{"compound": "orthorhombic perovskite NaO3Os", "method": "r2SCAN meta-GGA", "calculated bandgap energy [eV]": 0.63, "experiment": "band gap = 0.1 eV (extrapolated to 0 K, by optical conductivity)"}
{"compound": "AgAlSnS4", "space_group": "I-4", "method": "r2SCAN meta-GGA", "formation energy [eV atom⁻¹]": -0.70}
{"compound": "monoclinic K2Se5Sn2", "space_group": "C2/c", "method": "HSE06 hybrid DFT", "calculated E_g^dir [eV]": 1.84, "bandgap calculated with spin–orbit coupling (SOC) [eV]": 1.68}
{"compound": "cubic RuTa2W", "space_group": "Fm-3m", "method": "r2SCAN meta-GGA", "V/N [Å^3/atom]": 16.2}
{"compound": "hexagonal CoHo6Pb2", "space_group": "P-62m", "method": "r2SCAN meta-GGA", "crystal density [g/cm3]": 10.04, "formation energy with respect to competing phases [meV/atom]": 60, "N(E_F) [per eV per atom]": 0.73}
{"compound": "tetragonal MgMnTe2", "space_group": "P-4m2", "system": "u: 2.0", "method": "the RPA on the spins' coupling (on r2SCAN+U's orbitals)", "RPA energy gain of ferromagnetic over antiparallel alignment [meV per magnetic atom]": -27, "exchange coupling J through a single anion (RPA) [meV]": -6.7}
{"compound": "monoclinic Mg4S6Si", "space_group": "Cc", "method": "r2SCAN meta-GGA", "magnetization M [μB/atom]": 0.00}
{"compound": "orthorhombic Sc2Si4Ti3", "space_group": "Pnma", "method": "r2SCAN meta-GGA", "V/N [Å^3/atom]": 16.5}
{"compound": "orthorhombic GaTaV", "space_group": "Cmcm", "method": "r2SCAN meta-GGA", "V/N [Å^3/atom]": 15.2}
{"compound": "(10-12)-oriented hexagonal GaNi3Ta2 surface", "space_group": "P63/mmc", "method": "r2SCAN meta-GGA", "workfunction [eV]": 4.07}
{"compound": "cubic Mg3Te4Zn", "space_group": "P-43m", "method": "r2SCAN+rVV10", "formation energy [eV atom⁻¹]": -0.89}
{"compound": "hexagonal Ca4H6O", "space_group": "P63mc", "method": "HSE06 hybrid DFT", "V/N [Å^3/atom]": 14.2}